Simulation summary

Compound  Space group  Method  Volume [Å³/atom]  experiment
rock-salt NaCl  Fm-3m  r²SCAN+rVV10  21.6  volume = 22.43 Å³/atom (298 K, diffraction)
tetragonal potassium superoxide  I4/mmm  GGA-PBEsol  16.3  volume = 18.16 Å³/atom (diffraction)